Computed values

Pt2Si (I4/mmm) by AM05 => average volume per atom 15 Å³/atom [experiment: volume 15.49 Å³/atom (diffraction)]
In3 Lu5 (P63/mcm) by r2SCAN+D4 => average volume per atom 27 Å³/atom
elemental silver (Ag) by DFT-r2SCAN => average volume per atom 17 Å³/atom [experiment: volume 17.06 Å³/atom (diffraction)]
nickel monoxide (NiO) (Fm-3m) by r2SCAN+rVV10 => average volume per atom 9 Å³/atom [experiment: volume 9.11 Å³/atom (diffraction)]
chalcopyrite magnesium silicon diphosphide by SCAN => average volume per atom 21 Å³/atom [experiment: volume 20.65 Å³/atom (diffraction)]
Cs2KMnF6 (Fm-3m) by HSEsol => average volume per atom 18 Å³/atom
copper (Cu) by DFT-r2SCAN => average volume per atom 11 Å³/atom [experiment: volume 11.81 Å³/atom (diffraction)]
L12 FePd3 by r2SCAN+rVV10 => average volume per atom 14 Å³/atom
B3 K1 O9 Zn4 (P2/c) by r2SCAN+D4 => average volume per atom 12 Å³/atom [experiment: volume 12.70 Å³/atom (diffraction)]
TiRh3 (Pm-3m) by optB88-vdW => average volume per atom 14 Å³/atom [experiment: volume 13.96 Å³/atom (diffraction)]
CuMnO2 (C2/m) by PBEsol, at 300 K with vibrations, on the crystal relaxed again in that => average volume per atom 11 Å³/atom [experiment: volume 11.38 Å³/atom (diffraction)]
LiNiPO4 (Pnma) by DFT-PBEsol => average volume per atom 10 Å³/atom [experiment: volume 9.81 Å³/atom (diffraction)]
β-NaFeO2-type lithium gallium sulfide by RPBE => average volume per atom 21 Å³/atom [experiment: volume 20.01 Å³/atom (diffraction)]
MnP-type rhodium monogermanide by HSEsol => average volume per atom 14 Å³/atom [experiment: volume 15.01 Å³/atom (diffraction)]
Ru2TiGe (Fm-3m) by revPBE+D3 => average volume per atom 13 Å³/atom
manganese(II) metasilicate clinopyroxene by r2SCAN+D4 => average volume per atom 11 Å³/atom [experiment: volume 11.39 Å³/atom (diffraction)]
phenakite-type lithium tetrafluoroberyllate by LAK => average volume per atom 11 Å³/atom [experiment: volume 10.82 Å³/atom (diffraction)]
α-indium monochloride by PET-OMATPES (a learned potential that was trained on r2SCAN), at its own relaxed structure and not DFT's => average volume per atom 30 Å³/atom [experiment: volume 29.56 Å³/atom (diffraction)]
iridium dioxide (IrO2) (P42/mnm) by SCAN => average volume per atom 11 Å³/atom [experiment: volume 10.68 Å³/atom (diffraction)]
RbAuCl4 (C2/c) by optB88-vdW => average volume per atom 29 Å³/atom [experiment: volume 29.33 Å³/atom (diffraction)]
molybdenum(V) fluoride (MoF5) (C2/m) by B3LYP (remark: it relaxed far from the starting structure) => average volume per atom 32 Å³/atom [experiment: volume 14.65 Å³/atom (diffraction)]
L21 Co2TiGa by PBE+D3 => average volume per atom 12 Å³/atom [experiment: volume 12.50 Å³/atom (diffraction)]
zinc blende cuprous bromide by PBE0 => average volume per atom 23 Å³/atom [experiment: volume 23.03 Å³/atom (diffraction)]
YbPO4 (I41/amd) by MS2 => average volume per atom 12 Å³/atom [experiment: volume 11.52 Å³/atom (diffraction)]
ferrous bromide (FeBr2) (P-3m1) by BLYP (remark: it relaxed far from the starting structure) => average volume per atom 47 Å³/atom [experiment: volume 25.63 Å³/atom (293 K, diffraction)]
Ruddlesden-Popper Sr2TiO4 (I4/mmm) by B3LYP => average volume per atom 14 Å³/atom [experiment: volume 13.58 Å³/atom (diffraction)]
CsCl-type TiRu by r2SCANh => average volume per atom 14 Å³/atom [experiment: volume 14.47 Å³/atom (diffraction)]
Co1 Zr2 (I4/mcm) by DFT-r2SCAN => average volume per atom 18 Å³/atom [experiment: volume 18.62 Å³/atom (diffraction)]
PbF2 (Fm-3m) by r2SCAN-L => average volume per atom 17 Å³/atom [experiment: volume 17.38 Å³/atom (diffraction)]
T′-phase neodymium copper oxide by r2SCAN+D3 => average volume per atom 14 Å³/atom [experiment: volume 13.57 Å³/atom (293 K, diffraction)]
tetragonal stannous oxide by DFT-r2SCAN => average volume per atom 18 Å³/atom [experiment: volume 17.48 Å³/atom (diffraction)]
tin tetrafluoride (SnF4) (I4/mmm) by HSEsol => average volume per atom 13 Å³/atom [experiment: volume 13.01 Å³/atom (diffraction)]